Simulation summary

Q: What does HSE06 give for monoclinic Y4CoNi3Ga8 intermetallic [Cm, No. 8]?
A: The formation energy is -0.65 eV per atom.

Q: What does PET-OMat-S (machine-learned potential) give for orthorhombic BaSr4Mg intermetallic [Amm2, No. 38]?
A: The wavenumber of the lowest-lying optical phonon at the Brillouin zone centre (negative if imaginary) is 38.31 cm-1.

Task: estimate the PBEsol result for trigonal niobium molybdenum indium carbide (NbMoInC) [P-3m1, No. 164].
Answer: V/N 14.9 Å3/atom

Task: estimate the optB88-vdW result for hexagonal zirconium chromium arsenide (Zr6CrAs2) [P-62m, No. 189] (at 10 gigapascals).
Answer: density of states within about 0.2 eV of the Fermi energy 0.767 states/eV per atom

Q: What does PBEsol give for tetragonal calcium hafnium lead oxide (CaHfPb2O6) [P4mm, No. 99]?
A: The conduction-band effective mass is 0.28 m₀.

Q: What does HSE06 give for CsPbBr3 [P4/mbm] (-3% uniaxial strain along [100])?
A: The theoretical band gap E_g is 2.49 eV.

Q: What does PBEsol give for monoclinic tin rhenium telluride (SnReTe4) [C2/m, No. 12]?
A: The magnetic moment per atom is 0.15 μ_B/atom.

Q: What does mBEEF give for PuZn2 [Fd-3m]?
A: The magnetic moment per atom is 1.95 μ_B/atom.

Task: estimate the MACE-MPA-0 (machine-learned potential) result for rhombohedral CuScSeTe [R3m, No. 160].
Answer: V/N 27.3 Å3/atom

Task: estimate the PBEsol result for tetragonal cobalt palladium silicide (Co2PdSi2) [P4/mbm, No. 127].
Answer: density of states within about 0.2 eV of the Fermi energy 0.544 states/eV per atom

Task: estimate the r2SCAN+D3(BJ) result for VBr3 [C2/m] (spins alternating (001) planes).
Answer: highest spin magnetic moment among all atomic sites 1.906 Bohr magnetons and relative energy vs. FM start 0.41 meV per V atom

Q: What does HSE06 give for monoclinic niobium bismuth sulfide (Nb2BiS6) [C2/m, No. 12] (biaxial ε_∥ = -1%, (001) plane)?
A: The density of states within about 0.2 eV of the Fermi energy is 0.100 states/eV per atom.

Task: estimate the optB88-vdW result for monoclinic C5H11NO5 [Cc, No. 9] (at 4 gigapascals).
Answer: theoretical smallest valence-to-conduction band gap at the same k-point 4.921 eV

Task: estimate the HSE06+D3(BJ) result for orthorhombic C3H3IO2 [Cmce, No. 64] (at 1.5 gigapascals) (remark: doubtful).
Answer: directional harmonic mean hole mass ⟨1/m_h*⟩⁻¹ 2.901 m₀

Task: estimate the HSE06 result for monoclinic Ba2MnB2O6 [C2/m, No. 12] (↑↓↑↓ spin stacking of (001) planes).
Answer: theoretical band gap E_g 4.91 eV

Q: What does B3LYP give for monoclinic tetrafluorosilane [C2/c, No. 15]?
A: The theoretical smallest valence-to-conduction band gap at the same k-point is 10.52 eV.

Task: estimate the r²SCAN result for orthorhombic Ge2HfSiO8 [Pmmm, No. 47].
Answer: bulk elastic modulus 256 GPa

Q: What does SevenNet-l3i5 (machine-learned potential) give for trigonal Ac2SeTeCl2 [P-3m1, No. 164]?
A: The V/N is 30.6 Å3/atom.

Task: estimate the TPSSh result for Mg6Te5Se [C2/m] (-3.6% uniaxial strain along [010]).
Answer: theoretical smallest valence-to-conduction band gap at the same k-point 1.495 eV

Experiment gives NbNi3 (Pmmn) a formation enthalpy of -130 kJ/mol (give or take 0.049, by calorimetry).
Task: estimate the LAK result for γ''-NbNi3 [I4/mmm] (remark: doubtful: it includes the strain energy of another functional's geometry).
Answer: formation energy -0.12 eV per atom

Task: estimate the MS2 result for TaV2MoO6 [R3] (+1.6% biaxial strain in the (0001) plane).
Answer: density of states within about 0.2 eV of the Fermi energy 0.638 states/eV per atom, DOS spin polarization near E_F 16.12 % and highest spin magnetic moment among all atomic sites 1.872 Bohr magnetons

Task: estimate the SOGGA result for rhombohedral LaCdPS [R-3m, No. 166].
Answer: theoretical band gap E_g 0.75 eV

Task: estimate the BLYP result for monoclinic Bi2YS4I [C2/m, No. 12] (remark: doubtful).
Answer: directional harmonic mean hole mass ⟨1/m_h*⟩⁻¹ 0.432 m₀

Q: What does LDA give for rhombohedral Ge3Sc2Se3Te3 [R3m, No. 160] (at 4 gigapascals)?
A: The density of states within about 0.4 eV of the Fermi energy is 0.245 states/eV per atom.

Task: estimate the HSE06 result for V2MoSe4Te2 [P-6m2] (remark: doubtful: it includes the strain energy of another functional's geometry).
Answer: formation energy -0.68 eV per atom

Q: What does RPA@PBEsol give for orthorhombic tungsten boride (W2B3) [Cmcm, No. 63] (remark: doubtful: it includes the strain energy of another functional's geometry)?
A: The formation energy is -0.19 eV per atom.

Experimentally, BaZrO3 (Pm-3m) has a Poisson's ratio of 0.31 and a Debye temperature of 544 K (from elastic constants, ultrasonic pulse echo).
Task: estimate the rigid-ion Morse (force field) result for rhombohedral BZO [R-3, No. 148].
Answer: c44 40.58 GPa, isotropic Poisson ratio (VRH) 0.326, longitudinal acoustic velocity (polycrystalline average) 5.419 km s⁻¹, shear sound speed (polycrystalline) 2.756 km s⁻¹ and Debye temperature (elastic) 358.6 K

Task: estimate the DD-RSH-CAM+SOC result for hexagonal RuN3O3I [P63mc, No. 186].
Answer: theoretical band gap E_g 3.29 eV

Task: estimate the GW (G0W0 from HSE06) result for hexagonal BaLiBi intermetallic [P63/mmc, No. 194] (+1.8% [0001]/[1-100] shear strain).
Answer: theoretical smallest valence-to-conduction band gap at the same k-point 1.373 eV

Experimentally, unstrained MoB2 (P6/mmm) has a volume of 8.27 Å³/atom (diffraction).
Q: What does r2SCAN-L give for AlB2-type molybdenum diboride (biaxial ε_∥ = +3%, (11-20) plane)?
A: The V/N is 9.2 Å3/atom.

Q: What does PET-OMat-S (machine-learned potential) give for Nb6Pt7 [R-3m]?
A: The c44 is 40.02 GPa, the isotropic Poisson ratio (VRH) is 0.340, the longitudinal acoustic velocity (polycrystalline average) is 4.711 km s⁻¹, the shear sound speed (polycrystalline) is 2.322 km s⁻¹ and the Debye temperature (elastic) is 301.9 K.

When AlH3 (R-3c) at ambient pressure is measured, the optical gap is 3.72 eV (powder, UV-vis diffuse reflectance absorption edge).
Task: estimate the GW (G0W0 from PBEsol) result for rhombohedral aluminium hydride [R-3c, No. 167] (at 5 gigapascals).
Answer: theoretical smallest valence-to-conduction band gap at the same k-point 5.029 eV